SevenNet-l3i5+D3(BJ) (machine-learned potential) predicts that BaPb2Nb2O8 (space group R3m) has a ΔEf of -2.21 eV/atom.
HSE06 predicts that BaInVF6 (space group P3m1) (120° spin spiral) has a computed energy gap of 3.16 eV.
HSE06 gives MgMoF6 (space group P-31c) ((0001) plane strained biaxially by -1.6%) a computed energy gap of 2.22 eV.
In experiments on unstrained LaTaO4 (Pbca), the volume is 13.66 Å³/atom (diffraction). PBEsol predicts that lanthanum tantalate (space group Pbca) ((001) plane strained biaxially by +1.2%) has an atomic volume of 13.8 A^3/atom.
PET-OMat-S (machine-learned potential) predicts that ScTaZr6 (space group P-6m2) has a B0 of 93 GPa.
AM05 gives BaTeH6 (space group C2) (remark: doubtful: it includes the strain energy of another functional's geometry) a ΔEf of 0.19 eV/atom.
GW (G₀W₀@r²SCAN) gives K4Mg2SnSi (space group Amm2) a computed energy gap of 0.62 eV.
r²SCAN predicts that La3Y3PSb5 (space group P1) has a computed energy gap of 0.00 eV.
r²SCAN gives Au2Ag3 (space group R-3m) (on the lattice of Pt2Ag3) a DOS near EF (about ±0.2 eV) of 0.244 states/eV per atom.
HSE06 gives Pb5HgO6 (space group C2/m) a computed direct band gap of 1.516 eV.
PET-MAD-S 1.6 (machine-learned potential) gives Cd3Mg2S4Se (space group Imm2) a softest optical mode frequency at q = 0 (negative if unstable) of 56.69 cm⁻¹.
PBEsol gives Ca5PdAg4 (space group P4/mmm) (+1% [100] uniaxial strain) an atomic volume of 23.5 A^3/atom.
In experiments on unstrained BaBiO3 (P21/c), the volume is 16.36 Å³/atom (diffraction). PET-OMAD-S (machine-learned potential) predicts that low-temperature monoclinic BaBiO3 (space group P21/c) (+1% biaxial strain in the (001) plane) has an atomic volume of 16.6 A^3/atom.
Experiment gives MnGa2Se4 (I-4) a band gap of 2.67 eV (defective chalcopyrite, single crystal, 0 K, temperature-dependent optical absorption). HSE06 gives defect chalcopyrite manganese gallium selenide a computed energy gap of 2.52 eV.
DD-r²SCANH predicts that Sn2LaTaO6 (space group R-3) has a threshold energy for strong absorption (10 per micrometer) of 4.484 eV, a R(589 nm) of 15.57 %, an index of refraction n for 589 nm light of 2.304, an Im(ñ) at 589 nm of 0.000, an index of refraction n for 193 nm light of 2.637 and an Im(ñ) at 193 nm of 1.336.
PBE0 predicts that RbAuH2S2 (space group Pm) has a computed direct band gap of 3.052 eV.
PBEsol predicts that Mg3CdZnSeTe4 (space group Cm) has a ΔEf of -0.69 eV/atom.
LDA predicts that BaSrAgSb (space group F-43m) (remark: doubtful: the gap is so narrow that the bands may be inverted) has an electron effective mass m* of 0.13 mₑ.
r²SCAN predicts that Zn4TeSSe2 (space group Cm) has an a-axis lattice constant of 13.24 Å, a unit-cell edge length b of 8.066 Å, a lattice constant c of 9.613 Å, a D_calc of 5.162 g/cm³, a mean nearest-neighbour distance of 2.415 Å and a conventional unit-cell parameter β of 133.5 degrees.
HSE06 gives inverse perovskite Sr3GeO (space group Pnma) (P = 4 GPa) a computed direct band gap of 0.708 eV and a median optical transition energy E_med of 2.892 eV.
MACE-MPA-0 (machine-learned potential) predicts that WMoSi3C5 (space group R3m) has a B0 of 174 GPa.
PBEsol predicts that W5Al2CN2 (space group R-3m) has a DOS near EF (about ±0.2 eV) of 0.634 states/eV per atom.
PBEsol predicts that TaTiMoPd (space group P4mm) (strained +4.5% in shear between [100] and [001]) has a DOS near EF (about ±0.2 eV) of 0.780 states/eV per atom, an avg. Fermi velocity vF of 3.435 10⁵ m/s, an elastic strain energy of 6.131 meV per atom and a stress in shear of 2.792 GPa.
revPBE0 predicts that AgH4C2N3S2 (space group P2_1/c) has a computed direct band gap of 4.537 eV.